Calculated properties

According to hybrid DFT (HSE06), Ta4Pd (space group #87) has a calculated bandgap energy of 0.0 eV. At the r²SCAN+rVV10 level, CoNiSi2 (space group #26) (ε_biax = -0.5% in the (001) plane) shows a calculated bandgap energy of 0.0 eV. At the MS0 level, Sr2Bi2S7 (space group #74) shows a calculated bandgap energy of 0.0 eV. According to evGW0@r²SCAN, Cs2AlInC4O12 (space group #2) has a calculated bandgap energy of 7.3 eV. At the PBEsol0 level, CsK2TlCl4 (space group #10) (ε_biax = +1% in the (010) plane) shows a calculated bandgap energy of 5.6 eV. At the rVV10 level, AlN (space group #42) shows a calculated bandgap energy of 1.3 eV. Experimentally, AlN (hexagonal) has a band gap of 6.2 eV (300 K, direct). At the DFT (PBEsol) level, Cu2Zn3Ga3 (space group R32) (on the lattice of Ag2Zn3Ga3) shows a calculated bandgap energy of 0.0 eV. According to hybrid DFT (HSE06), In6AlAs6P (space group #160) (-3% biaxial (0001) strain at constant perpendicular cell length) has a calculated bandgap energy of 1.0 eV. According to hybrid DFT (HSE06), Fe6CSi2 (space group #189) (ferromagnetic) has a calculated bandgap energy of 0.0 eV. At the hybrid DFT (HSE06) level, MgK2SiTeSe3 (space group #8) shows a calculated bandgap energy of 3.1 eV. According to HISS, YCo2NiGa4 (space group #166) ([0001] axis strained by -1.5%, remaining dimensions unchanged) has a calculated bandgap energy of 0.0 eV. According to PBEsol+DMFT, Pt6Pd5Si (space group Cmmm) has a calculated bandgap energy of 0.0 eV. At the DFT (PBEsol) level, HfOSe (space group #129) shows a calculated bandgap energy of 0.7 eV. According to TM, hcp Fe (space group #194) (+3% [1-100] uniaxial strain) has a calculated bandgap energy of 0.0 eV. Experimentally, unstrained Fe (Im-3m) has a band gap of 0 eV (a metal, no gap). At the PBEsol+DMFT level, ZnMoF6 (space group #123) (P4/mmm configuration, 33% heteroatomic pairs) shows a calculated bandgap energy of 0.0 eV. At the hybrid DFT (HSE06) level, Hf3Ge2 (space group #127) (+2.25% shear deformation between [001] and [110]) shows a calculated bandgap energy of 0.0 eV. When unstrained Hf3Ge2 (P4/mbm) is measured, the band gap is 0 eV (metallic, no gap). At the hybrid DFT (HSE06) level, CdAl2SnO6 (space group P-3m1) shows a calculated bandgap energy of 0.4 eV. According to DFT (LDA), C6H8N2 (space group #14) (at a pressure of 3 GPa) has a calculated bandgap energy of 2.1 eV. At the HISS level, Au8Zn2Al (space group #12) (ε_biax = -1% in the (100) plane) shows a calculated bandgap energy of 0.0 eV. According to DFT (PBEsol), Ba3Ta2O3S4 (space group #173) has a calculated bandgap energy of 0.0 eV. At the r²SCAN-L level, BaCoC2O6 (space group R-3m) shows a calculated bandgap energy of 0.0 eV. According to mBEEF, WFe2AuN (space group #123) (remark: not the ground state) has a calculated bandgap energy of 0.0 eV. At the DFT (LDA) level, Ta4Se3S5 (space group #8) (Cm configuration, 58% heteroatomic pairs) shows a calculated bandgap energy of 0.0 eV. At the GW (G₀W₀@r²SCAN) level, chalcopyrite MgSiAs2 (space group #122) (+2.25% shear deformation between [100] and [001]) shows a calculated bandgap energy of 1.9 eV. Measurements on unstrained MgSiAs2 (I-42d) find a band gap of 1.83 eV.